Formula  Space group  System  measured  Method  Volume [Å³/atom]
hexagonal CoSbSr  P6₃/mmc  -  -  SevenNet-0 (machine-learned potential)  25.9
LaLi3Al2  P6/mmm  -  -  MACE-MPA-0 (machine-learned potential)  20.7
monoclinic La₄O₄S₃Se  Cm  P = 6 GPa  -  r²SCAN  18.7
cubic Ti  Pm3̄n  -  Ti (P63/mmc): volume 17.64 Å³/atom (diffraction)  rev-vdW-DF2  17.0